When hexagonal IrAl3 [P6_3/mmc, No. 194] is calculated with DFT-LDA, the density of states within about 0.2 eV of the Fermi energy is 0.233 states/eV per atom.

When the (1 1 0) surface of chalcopyrite BeSnAs2 [I-42d, No. 122] (4.0 Å film) is calculated with PBEsol+D3(BJ), the theoretical min. direct gap is 1.198 eV.

We ran HSE06@PBE on monoclinic AlInGa2Zn2O8 [Pm, No. 6] and found that its theoretical energy gap is 3.39 eV.

We ran PBE+rVV10L on Mo4MnPtNi2 [P4/mmm] and found that its density of states within about 0.4 eV of the Fermi energy is 0.715 states/eV per atom.

When the (0 0 1) surface of orthorhombic Ti2VC3 [Immm, No. 71] (4.5 Å film) is calculated with DFT-LDA, the density of states within about 0.2 eV of the Fermi energy is 0.548 states/eV per atom.

We ran DFT (PBEsol) on the (11-20) surface of rhombohedral Sn2GeSi [R3m, No. 160] (8.6 Å film, hydrogen-capped) and found that its electron affinity (EA) is 3.57 eV.

When triclinic As2S3 [P-1, No. 2] is calculated with PET-OMAD-S+D3(BJ) (machine-learned potential), the average volume per atom is 21.3 A^3/atom. In the lab, it shows a volume of 24.42 Å³/atom (diffraction).

When rhombohedral In2GaAl2Sb5 [R3m, No. 160] is calculated with PET-OMat-S (machine-learned potential), the elastic modulus C44 is 20.35 GPa.

When monoclinic Li2H2SO5 [P2_1, No. 4] is calculated with PBE+D3(BJ), the heat of formation is -1.73 eV atom⁻¹. In the lab, it shows a formation enthalpy of -1736 kJ/mol, or -1.799 eV/atom (298.15 K).

When a substitutional nitrogen dopant (N_C) in a sheet of C (1 in 32) is calculated with DFT (PBE), the electron work function is 3.58 eV.

We ran PET-OMat-S (machine-learned potential) on trigonal TbYZr2Ru4Cu4 [P3m1, No. 156] and found that its modulus of rigidity (Hill average) is 27.35 GPa, its isotropic Young's modulus in the Voigt–Reuss–Hill (VRH) scheme is 76.58 GPa, its elastic modulus C11 is 176.1 GPa, its elastic modulus C12 is 125.5 GPa, its elastic modulus C13 is 95.16 GPa and its elastic modulus C33 is 172.8 GPa.

When rutile TiO2 is calculated with DFT (PBEsol) (remark: doubtful: it includes the strain energy of another functional's geometry), the heat of formation is -3.11 eV atom⁻¹. Measurements on it find a formation enthalpy of -3.26 eV/atom (rutile, 298.15 K).